First-principles data

CoRuAs4 (space group C2/m) | r²SCAN | ΔHf: -0.35 eV per atom
OsCdP8 (space group P-1) | GGA-PBE | ΔHf: -0.18 eV per atom
orthorhombic Ac3FeSb6 (space group C222, #21) | r²SCAN | ΔHf: -0.85 eV per atom
hexagonal Sr3AsTe2 (space group P63/mcm, #193) | GGA-PBE | ΔHf: -1.36 eV per atom
monoclinic Li2Mg(CO3)2 (space group C2, #5) | PBE0 | calculated band gap: 8.06 eV
orthorhombic Cs2NaFe3As4 (space group Ibam, #72) | r²SCAN | net magnetic moment μ: 1.50 μ_B/atom
orthorhombic Bi2I3Cl3 (space group Fdd2, #43) | LDA | crystallographic density Dx: 5.31 g/cc
monoclinic Rb2AsTe3 (space group C2/m, #12) | r²SCAN+rVV10 | ΔHf: -0.61 eV per atom
sulvanite Cu3NbS4 | r²SCANh | ΔHf: -0.76 eV per atom
tetragonal AgMn2FeSe4 (space group P-42m, #111) | r²SCAN | crystallographic density Dx: 4.96 g/cc | energy above the convex hull of competing phases: 61 meV atom⁻¹ | cohesive energy: 3.58 eV per atom
hexagonal Na2CO3 (space group P-62m, #189) | HSE | ΔHf: -1.76 eV per atom; vs expt.: Na2CO3 (C2/m): formation enthalpy = -1131 kJ/mol (298 K)
Li3Cu10S9 (space group R-3m) | the learned potential PET-MAD, at its own relaxed structure and not DFT's | volume after relaxation with a machine learning potential: 15.57 A^3/atom | ML-potential energy of formation for structures optimised with the same potential: -0.457 eV per atom | machine-learned force field energy above the hull of competing phases at MLFF-optimised geometries: 67 meV atom⁻¹
orthorhombic Cd5Ni2O8 (space group Immm, #71) | r²SCAN+U | crystallographic density Dx: 7.13 g/cc | energy above the convex hull of competing phases: 63 meV atom⁻¹
orthorhombic TiSCl (space group Pmmn, #59) | HSE06+D3 | average volume per atom: 20.0 A^3/atom
tetragonal Sc2CoIn (space group P4/mmm, #123) | r²SCAN (remark: the magnetic order is undecided) | net magnetic moment μ: 0.25 μ_B/atom
orthorhombic Ni2AlSi (space group Pmc21, #26) | GGA-PBE | bulk modulus B: 147 GPa
Tl3(SO4)F (space group Fm-3m) | r²SCAN+rVV10 | crystallographic density Dx: 7.20 g/cc | energy above the convex hull of competing phases: 35 meV atom⁻¹ | cohesive energy: 3.97 eV per atom
monoclinic MnSbF7 (space group C2/m, #12) | r²SCAN+rVV10 | ΔHf: -2.61 eV per atom
CsGaBr3 (space group Fm-3m) | r²SCAN+rVV10 | ΔHf: -1.33 eV per atom
TiFeCoAl (space group F-43m) | r²SCAN | elastic shear modulus: 149 GPa | Young's modulus: 361 GPa
Tl2CaGeTe4 (space group I-42m) | r²SCAN+rVV10 | net magnetic moment μ: 0.00 μ_B/atom
CaMnGa (space group P4/nmm) | r²SCAN | max. atomic moment: 3.96 μ_B | net magnetization: 0.68 T | absolute spin polarisation at the Fermi level: 58 % | FM stabilisation energy against the most favourable competing order: 12 meV per magnetic atom
tetragonal EuPtN (space group P42/mmc, #131) | r²SCAN | average volume per atom: 17.8 A^3/atom
trigonal Rb2ZrF6 (space group P-3m1, #164) | r²SCAN0 | average volume per atom: 17.1 A^3/atom; vs expt.: volume = 17.60 Å³/atom (diffraction)
trigonal Eu2OCl2 (space group P-3m1, #164) | GGA-PBE | average volume per atom: 26.1 A^3/atom
hexagonal ZrPtSn (space group P63mc, #186) | GGA-PBE | crystallographic density Dx: 10.78 g/cc | energy above the convex hull of competing phases: 156 meV atom⁻¹ | cohesive energy: 5.84 eV per atom | DOS(EF): 0.20 per eV per atom
rhombohedral Li8Co3S8 (space group R3m, #160) | r²SCAN | average volume per atom: 17.9 A^3/atom
MgBe2N2 (space group P-3m1) | HSE | calculated minimum vertical gap between the valence and conduction bands: 6.56 eV
Pt3In2 (space group R-3m) | r²SCAN | net magnetic moment μ: 0.00 μ_B/atom
Mn3Ir3Ge2B (space group P-6) | r²SCAN | max. atomic moment: 3.79 μ_B | net magnetization: 0.00 T | absolute spin polarisation at the Fermi level: 0.0 % | FM stabilisation energy against the most favourable competing order: -39 meV per magnetic atom
tetragonal Rb2CrCl4 (space group I4/mmm, #139) | r²SCAN+U+rVV10 | ΔHf: -1.90 eV per atom
cubic AgCu6O8 (space group Fm-3m, #225) | r²SCAN | net magnetic moment μ: 0.01 μ_B/atom